- magnesium hafnium nitride Mg2HfN2 (P-3m1), spin-orbit: if heavy: the Boltzmann equation for a metal (on r²SCAN's electron-phonon coupling, with PBEsol's spin-orbit correction) phonon contribution to the electrical resistivity at 300 K 10.89 μΩ cm, r2SCAN electron-phonon resistivity at 300 K in the lowest-resistivity direction, including any SOC correction 7.73 μΩ cm, r2SCAN electrical resistivity anisotropy ratio (max/min, including any SOC correction) 7.82, electron mean free path λ at 300 K (r2SCAN, with any SOC correction) 23.6 nm, r2SCAN Drude scattering time τ of electrons at 300 K, including any SOC correction 27.7 fs, 300 K resistivity of 8-nm-wide square nanowires from r2SCAN, corrected for spin-orbit interaction where applicable 19.4 μΩ cm
- ordered Ba0.5Ca0.5Ag2 (P6/mmm), spin-orbit: if heavy: phonons alone in r²SCAN, at 300 K phonon contribution to the electrical resistivity at 300 K 13.79 μΩ cm, electron mean free path λ at 300 K (r2SCAN, with any SOC correction) 15.6 nm
- MnCo6Ni (Fm-3m): phonons alone in PBEsol, with the spins held in order, at 300 K phonon contribution to the electrical resistivity at 300 K 19.53 μΩ cm, mean free path of conduction electrons at 300 K limited by lattice vibrations alone 5.2 nm
- niobium nitride Nb2N (P-3m1), spin-orbit: if heavy: phonons alone in r²SCAN, at 300 K phonon contribution to the electrical resistivity at 300 K 17.53 μΩ cm, electron mean free path λ at 300 K (r2SCAN, with any SOC correction) 6.1 nm; vs observed: Nb2N (β, hexagonal close-packed, P63/mmc): resistivity = 142 μΩ cm
- Li-Cu-Be compound LiCuBe7 (I41md), spin-orbit: if heavy: phonons alone in r²SCAN, at 300 K phonon contribution to the electrical resistivity at 300 K 9.43 μΩ cm, electron mean free path λ at 300 K (r2SCAN, with any SOC correction) 19.9 nm
- hafnium niobium mercury boride Hf2NbHgB4 (P-6m2), spin-orbit: if heavy: the Boltzmann equation for a metal (on r²SCAN's electron-phonon coupling, with PBEsol's spin-orbit correction) phonon contribution to the electrical resistivity at 300 K 12.86 μΩ cm, r2SCAN electron-phonon resistivity at 300 K in the lowest-resistivity direction, including any SOC correction 9.56 μΩ cm, r2SCAN electrical resistivity anisotropy ratio (max/min, including any SOC correction) 4.37, electron mean free path λ at 300 K (r2SCAN, with any SOC correction) 13.9 nm, r2SCAN Drude scattering time τ of electrons at 300 K, including any SOC correction 20.5 fs, 300 K resistivity of 8-nm-wide square nanowires from r2SCAN, corrected for spin-orbit interaction where applicable 19.4 μΩ cm
- Co-Ni-Pt compound CoNiPt (P3112): phonons alone in PBEsol, with the spins held in order, at 300 K phonon contribution to the electrical resistivity at 300 K 3.63 μΩ cm, mean free path of conduction electrons at 300 K limited by lattice vibrations alone 48.2 nm
- zirconium beryllium carbide ZrBe2C2 (P-3m1), spin-orbit: if heavy: phonons alone in r²SCAN, at 300 K phonon contribution to the electrical resistivity at 300 K 24.34 μΩ cm, electron mean free path λ at 300 K (r2SCAN, with any SOC correction) 22.1 nm
- scandium titanium nitride ScTiN2 (R-3m), spin-orbit: if heavy: phonons alone in r²SCAN, at 300 K phonon contribution to the electrical resistivity at 300 K 15.00 μΩ cm, electron mean free path λ at 300 K (r2SCAN, with any SOC correction) 6.9 nm
- scandium titanium boride ScTi2B6 (P6/mmm), spin-orbit: if heavy: phonons alone in r²SCAN, at 300 K phonon contribution to the electrical resistivity at 300 K 7.97 μΩ cm, electron mean free path λ at 300 K (r2SCAN, with any SOC correction) 22.9 nm
- Mn3Co2 (I4/mmm): phonons alone in PBEsol, with the spins held in order, at 300 K (remark: relaxed again to a volume 8% smaller than its try's) phonon contribution to the electrical resistivity at 300 K 63.05 μΩ cm, mean free path of conduction electrons at 300 K limited by lattice vibrations alone 5.0 nm
- Fe-Ni compound Fe3Ni (Fm-3m): phonons alone in PBEsol, with the spins held in order, at 300 K phonon contribution to the electrical resistivity at 300 K 4.03 μΩ cm, mean free path of conduction electrons at 300 K limited by lattice vibrations alone 39.1 nm
- aluminum silicide Al3Si2 (Pmma), spin-orbit: if heavy: phonons alone in r²SCAN, at 300 K phonon contribution to the electrical resistivity at 300 K 10.63 μΩ cm, electron mean free path λ at 300 K (r2SCAN, with any SOC correction) 14.0 nm
- Mg-Pd-Sn compound MgPd2Sn (Fm-3m), spin-orbit: if heavy: the Boltzmann equation for a metal (on r²SCAN's electron-phonon coupling, with PBEsol's spin-orbit correction) phonon contribution to the electrical resistivity at 300 K 10.23 μΩ cm, r2SCAN electron-phonon resistivity at 300 K in the lowest-resistivity direction, including any SOC correction 10.23 μΩ cm, r2SCAN electrical resistivity anisotropy ratio (max/min, including any SOC correction) 1.00, electron mean free path λ at 300 K (r2SCAN, with any SOC correction) 10.8 nm, r2SCAN Drude scattering time τ of electrons at 300 K, including any SOC correction 8.4 fs, 300 K resistivity of 8-nm-wide square nanowires from r2SCAN, corrected for spin-orbit interaction where applicable 23.8 μΩ cm
- NbGaSi (I41/amd), spin-orbit: if heavy: phonons alone in r²SCAN, at 300 K phonon contribution to the electrical resistivity at 300 K 23.82 μΩ cm, electron mean free path λ at 300 K (r2SCAN, with any SOC correction) 15.8 nm
- ReB2-type RuB2 (P63/mmc), spin-orbit: if heavy: phonons alone in r²SCAN, at 300 K phonon contribution to the electrical resistivity at 300 K 35.88 μΩ cm, electron mean free path λ at 300 K (r2SCAN, with any SOC correction) 6.0 nm; vs observed: RuB2 (orthorhombic layered, puckered boron honeycomb, Pmmn): resistivity = 22.5 μΩ cm (315 K, electrical transport)